DFT results

[HSE06] tetragonal Au2RhY [I4/mmm]: calculated band gap = 0.00 eV
[DD-r²SCANH] trigonal BaNb2O8Ti [P-3m1], -3% uniaxial strain along [11-20]: calculated band gap = 5.62 eV
[GW (G₀W₀@r²SCAN)] tetragonal BaO3Zr [I4/mcm]: calculated band gap = 4.82 eV; vs experiment: BaO3Zr (Pm-3m): band gap = 5.1 eV (powder, UV-vis diffuse reflectance)
[PBEsol+DMFT] CoPt3 [Pm-3m], +3% biaxial strain in the (001) plane, other dimensions held: calculated band gap = 0.00 eV
[MN12-L] tetragonal AsLi2Mg2P [P-4m2], 1 + 1 superlattice: calculated band gap = 1.64 eV
[evGW0@PBEsol] NaNbF6 [Fm-3m]: calculated band gap = 11.43 eV
[LDA] orthorhombic In2TiY2 [Immm]: calculated band gap = 0.00 eV
[HSE06] anti-CdI2-type OTi2, +2% uniaxial strain along [1-100]: calculated band gap = 0.00 eV
[LDA] TiN [P63/mmc], started as wurtzite: calculated band gap = 0.00 eV; vs experiment: TiN (rock-salt (B1), Fm-3m): band gap = 0 eV (a metal, no gap)
[HSE06] chalcopyrite AlCuS2, +1% uniaxial strain along [001]: calculated band gap = 3.17 eV; vs experiment: unstrained AlCuS2 (chalcopyrite, I-42d): band gap = 3.5 eV (298 K)
[PBEsol] rhombohedral Ag2CaCl6Sn [R3]: calculated band gap = 2.79 eV
[HSE06] tetragonal InY2Zn [P4/mmm], -2.4% uniaxial strain along [001]: calculated band gap = 0.00 eV
[SG4] tetragonal Co2GaW [P4/mmm]: calculated band gap = 0.00 eV
[r2SCAN] cubic AsCaCdNa [F-43m] (remark: doubtful: the gap is so narrow that the bands may be crossed or inverted): calculated band gap = 0.13 eV
[HSE06] monoclinic GePt4Si3 [Pm]: calculated band gap = 0.00 eV
[EV93] MgMoN2 [P63/mmc]: calculated band gap = 0.80 eV
[revM11] orthorhombic GeO4Zr [Cmmm], -2.25% biaxial strain in the (010) plane: calculated band gap = 9.20 eV
[r2SCAN] monoclinic Ge2Mg2Si [Cm]: calculated band gap = 0.00 eV
[OFR2] Li3CrMo2O6 [C2/m] (remark: not the ground state): calculated band gap = 0.00 eV
[HSE06] CaAu2Si [R-3m]: calculated band gap = 0.00 eV
[DD-r²SCANH] monoclinic Mg4STe3 [Cm]: calculated band gap = 3.48 eV
[HSE06] rhombohedral As2CaCu4 [R-3m], +4.5% shear strain between [0001] and [1-100]: calculated band gap = 0.00 eV
[PBEsol] rhombohedral CNSiZr [R3m]: calculated band gap = 0.00 eV
[r2SCAN] HfSn2Se6 [C2/m], on the lattice of TiSn2Se6: calculated band gap = 0.33 eV